DFT results

We ran r2SCAN on TiRu4Ge3 [I4/mmm] and found that its lattice constant a is 4.262 Å, its lattice constant c is 12.06 Å, its density is 10.16 g/cm³ and its mean distance to the nearest neighbour is 2.590 Å.
When GeAs2Te4 (R-3m) is measured, a = 4.083, c = 40.38 Å (trigonal) and the density is 6.26 g/cm³ (trigonal, X-ray density). We ran rev-vdW-DF2 on GeAs2Te4 [R-3m] and found that its lattice constant a is 4.125 Å, its lattice constant c is 39.60 Å, its density is 6.255 g/cm³, its mean distance to the nearest neighbour is 2.902 Å, its shortest distance from As to its first shell of neighbours is 2.857 Å and its longest distance from As to its first shell of neighbours is 3.017 Å.
We ran r2SCAN on Ag2CoSiTe4 [I-42m] (under biaxial strain of +2.4% in the (001) plane) and found that its lattice constant a is 6.179 Å, its lattice constant c is 12.47 Å, its density is 5.673 g/cm³, its mean distance to the nearest neighbour is 2.628 Å, its shortest distance from Si to its first shell of neighbours is 2.570 Å and its longest distance from Si to its first shell of neighbours is 2.570 Å.
We ran r2SCAN+D3(BJ) on C10H6S2 [P-1] (3 GPa) and found that its lattice constant a is 5.510 Å, its lattice constant b is 6.998 Å, its lattice constant c is 9.207 Å, its density is 1.828 g/cm³, its mean distance to the nearest neighbour is 1.218 Å and its shortest distance from H to its first shell of neighbours is 1.074 Å.
We ran r2SCAN on Ag2HgSiSe2Te2 [Fmm2] and found that its lattice constant a is 8.653 Å, its lattice constant b is 8.779 Å, its lattice constant c is 12.14 Å, its density is 6.178 g/cm³ and its mean distance to the nearest neighbour is 2.501 Å.
We ran HSE06 on HgZnSe2 [Cm] (+0.75% [11-20] uniaxial strain) and found that its lattice constant a is 7.299 Å, its lattice constant b is 4.192 Å, its lattice constant c is 7.303 Å, its density is 6.688 g/cm³, its mean distance to the nearest neighbour is 2.522 Å and its shortest distance from Se to its first shell of neighbours is 2.460 Å.
When LaYMn2Al6 [Fm-3m] is calculated with PBEsol, the lattice constant a is 9.104 Å, the density is 4.398 g/cm³ and the mean distance to the nearest neighbour is 2.464 Å.
When MgZn6Te7 [R3m] is calculated with r2SCAN, the lattice constant a is 4.352 Å, the lattice constant c is 74.89 Å, the density is 5.311 g/cm³ and the mean distance to the nearest neighbour is 2.654 Å.
When Mn2ZrCSi [Cmcm] (nonmagnetic calculation) is calculated with r2SCAN, the lattice constant a is 3.653 Å, the lattice constant c is 6.599 Å, the density is 6.491 g/cm³ and the mean distance to the nearest neighbour is 2.032 Å.
When RuIrCo [P3m1] (4 GPa) is calculated with PBEsol, the lattice constant a is 2.655 Å, the lattice constant c is 12.37 Å, the density is 15.49 g/cm³, the mean distance to the nearest neighbour is 2.544 Å, the shortest distance from Ru to its first shell of neighbours is 2.511 Å and the longest distance from Ru to its first shell of neighbours is 2.661 Å.
When Cs4CrSiBr12 [R-3m] is calculated with PBEsol, the lattice constant a is 7.455 Å, the lattice constant c is 36.61 Å, the density is 4.440 g/cm³ and the mean distance to the nearest neighbour is 2.717 Å.
We ran r2SCAN on InGaP2 [P3m1] and found that its lattice constant a is 4.000 Å, its lattice constant c is 19.87 Å, its density is 4.460 g/cm³, its mean distance to the nearest neighbour is 2.422 Å, its shortest distance from Ga to its first shell of neighbours is 2.361 Å and its longest distance from Ga to its first shell of neighbours is 2.427 Å.
We ran r2SCAN on Mg5NiIn [P4/mmm] (+1.5% biaxial strain in the (001) plane) and found that its lattice constant a is 4.540 Å, its lattice constant c is 6.983 Å, its density is 3.405 g/cm³, its mean distance to the nearest neighbour is 2.789 Å, its shortest distance from In to its first shell of neighbours is 3.079 Å and its longest distance from In to its first shell of neighbours is 3.210 Å.
Measurements on Ca2Pb (Pnma) find a = 8.072, b = 5.1, c = 9.647 Å (cell quoted from ICSD entry 58920, on the paper's own axes). We ran r2SCAN on dicalcium plumbide [Pnma] (remark: doubtful: two programs disagree under PBEsol) and found that its lattice constant a is 7.994 Å.
We ran PBEsol on Li2MgGeTe4 [I-4] and found that its lattice constant a is 6.413 Å, its lattice constant c is 11.95 Å, its density is 4.197 g/cm³ and its mean distance to the nearest neighbour is 2.658 Å.
We ran r2SCAN+D3(BJ) on Hf2NbS5Te [Cm] (-1.5% uniaxial strain along [100]) and found that its lattice constant a is 18.37 Å, its lattice constant b is 3.580 Å, its lattice constant c is 6.159 Å, its density is 6.050 g/cm³, its mean distance to the nearest neighbour is 2.530 Å and its shortest distance from S to its first shell of neighbours is 2.482 Å.
We ran PBEsol on Co5Ge2Si3 [P2/m] and found that its lattice constant a is 6.193 Å, its lattice constant b is 2.718 Å, its lattice constant c is 6.591 Å, its density is 7.864 g/cm³, its mean distance to the nearest neighbour is 2.382 Å and its β of the conventional cell is 93.84 °.
We ran PBEsol on CaAgBi2 [P4/nmm] and found that its lattice constant a is 4.602 Å, its lattice constant c is 9.864 Å, its density is 8.996 g/cm³ and its mean distance to the nearest neighbour is 3.106 Å.
We ran r2SCAN on AgCu2Bi4 [R-3m] and found that its lattice constant a is 4.529 Å, its lattice constant c is 29.15 Å, its density is 10.30 g/cm³, its mean distance to the nearest neighbour is 2.803 Å, its shortest distance from Bi to its first shell of neighbours is 2.830 Å and its longest distance from Bi to its first shell of neighbours is 3.484 Å.
When LaCuSb [P63/mmc] is calculated with r2SCAN, the lattice constant a is 4.494 Å, the lattice constant c is 17.05 Å, the density is 7.221 g/cm³ and the mean distance to the nearest neighbour is 2.848 Å.
When CuAsS2 [R3m] is calculated with PBEsol, the lattice constant a is 4.129 Å, the lattice constant c is 16.17 Å, the density is 4.228 g/cm³ and the mean distance to the nearest neighbour is 2.262 Å.
When MnPd5 [Amm2] is calculated with PBEsol, the lattice constant a is 4.470 Å, the lattice constant b is 8.179 Å, the lattice constant c is 4.739 Å, the density is 11.25 g/cm³ and the mean distance to the nearest neighbour is 2.718 Å.
When K2AgMnBr6 [C2/m] (nonmagnetic calculation) is calculated with r2SCAN, the lattice constant a is 12.62 Å, the lattice constant b is 7.295 Å, the lattice constant c is 7.556 Å, the density is 4.233 g/cm³ and the mean distance to the nearest neighbour is 2.660 Å.
In experiments on unstrained In2O3 (corundum type, R-3c), the density is 7.31 g/cm³ (calculated from cell). In experiments on unstrained In2O3 (α, corundum, R-3c), a = 5.487, c = 14.51 Å. When rh-indium sesquioxide (-1.5% [1-100] uniaxial strain) is calculated with HSE06, the lattice constant a is 5.447 Å, the lattice constant c is 14.66 Å, the density is 7.269 g/cm³, the mean distance to the nearest neighbour is 2.120 Å, the shortest distance from In to its first shell of neighbours is 2.120 Å and the longest distance from In to its first shell of neighbours is 2.264 Å.
We ran PBEsol on Mn2AlZn [P4/mmm] and found that its lattice constant a is 4.150 Å, its lattice constant c is 2.909 Å, its density is 6.703 g/cm³ and its mean distance to the nearest neighbour is 2.534 Å.
When WNi5PtCu5 [Cm] (at 5 GPa) is calculated with r2SCAN, the lattice constant a is 10.95 Å, the lattice constant b is 3.638 Å, the lattice constant c is 6.914 Å, the density is 11.94 g/cm³, the mean distance to the nearest neighbour is 2.464 Å and the shortest distance from Pt to its first shell of neighbours is 2.539 Å.
When unstrained ZnSiAs2 (chalcopyrite, I-42d) is measured, a = 5.606, c = 10.886 Å (298 K) and the density is 4.7 g/cm³. We ran HSE06 on chalcopyrite ZnSiAs2 [I-42d] (+3.6% uniaxial strain along [001]) and found that its lattice constant a is 5.563 Å, its lattice constant c is 11.31 Å, its density is 4.615 g/cm³, its mean distance to the nearest neighbour is 2.400 Å, its shortest distance from Zn to its first shell of neighbours is 2.471 Å and its longest distance from Zn to its first shell of neighbours is 2.471 Å.
In experiments on unstrained S (R-3), a = 10.818, c = 4.28 Å. In experiments on unstrained S (epsilon rhombohedral (S6 rings), R-3), the density is 2.14 g/cm³. When cyclohexasulfur (sulphur) (under biaxial strain of +0.75% in the (0001) plane) is calculated with HSE06+D3, the lattice constant a is 11.00 Å, the lattice constant c is 4.511 Å, the density is 2.026 g/cm³, the mean distance to the nearest neighbour is 2.045 Å, the shortest distance from S to its first shell of neighbours is 2.045 Å and the longest distance from S to its first shell of neighbours is 2.045 Å.
Experiment gives unstrained InSb (F-43m) a density of 5.76 g/cm³ (single crystal). We ran r2SCAN on indium(III) antimonide [Cmcm] (under biaxial strain of +1% in the (100) plane) and found that its lattice constant a is 6.050 Å, its lattice constant b is 6.228 Å, its lattice constant c is 18.61 Å, its density is 6.724 g/cm³, its mean distance to the nearest neighbour is 2.972 Å and its shortest distance from In to its first shell of neighbours is 3.025 Å.
We ran r2SCAN on YLu2Sc3Pd6 [Immm] (-1% uniaxial strain along [001]) and found that its lattice constant a is 4.793 Å, its lattice constant b is 6.754 Å, its lattice constant c is 14.18 Å, its density is 8.771 g/cm³, its mean distance to the nearest neighbour is 2.876 Å and its shortest distance from Y to its first shell of neighbours is 2.951 Å.
When PdCu4 [Immm] is calculated with r2SCAN, the lattice constant a is 2.670 Å, the lattice constant b is 3.488 Å, the lattice constant c is 13.11 Å, the density is 9.812 g/cm³ and the mean distance to the nearest neighbour is 2.526 Å.
Experiment gives CdP2 (Pna21) a = 9.9, b = 5.408, c = 5.171 Å (diffraction, on the paper's own axes) and a density of 4.19 g/cm³ (α, single crystal, directly measured density). We ran HSE06 on CdP2 [Pna21] and found that its lattice constant a is 9.941 Å, its lattice constant b is 5.438 Å, its lattice constant c is 5.200 Å, its density is 4.120 g/cm³, its mean distance to the nearest neighbour is 2.297 Å and its shortest distance from P to its first shell of neighbours is 2.165 Å.